First-principles data

Formula  Space group  System  Theory  Remark  Calculated energy band gap [eV]  experiment
V3AlO6  #146  -  HSE06  not the ground state; doubtful  1.87  -
RuNi2Nb2Ti  #139  -  BEEF-vdW  -  0.00  -
IrAsTe  #31  -1% biaxial strain parallel to (100)  GGA-PBEsol  doubtful: the gap is so narrow that the bands may be crossed or inverted  0.12  -
hexagonal Li3P  P63/mmc  at 6 GPa  GW (G₀W₀@PBEsol)  -  1.26  -
NiRh4  #12  -  GGA-PBEsol  -  0.00  -
MoPt3  Pmmm  -  r2SCAN+rVV10  -  0.00  -
In4PAs3  #6  -  r2SCAN0  -  1.50  -
WTiS2Se2  #164  external pressure of 6 GPa  r2SCAN+D3(BJ)+SOC  -  0.00  -
AlNaP2Se3S3  #1  -  rVV10  -  1.80  -
γ-InSe  -  -  TPSSh  -  1.03  band gap = 1.32 eV (rhombohedral, indirect)
Rb5AuI4  I4/mmm  +0.5% biaxial strain in the (001) plane  HISS  -  3.55  -
AgCdGaTe3  P1  -  B3LYP  -  0.85  -
Zn4Hg2MgO7  #160  -  HSE03  -  0.45  -
MgCdHg3S5  R3m  -1.5% biaxial strain in the (10-10) plane  LDA  -  0.00  -
double perovskite MoMgBa2O6  -  -  TASK  -  2.89  band gap = 2.7 eV (powder, diffuse reflectance)
Pb2MgI6  #12  -  PBEsol+D3(BJ)  -  2.36  -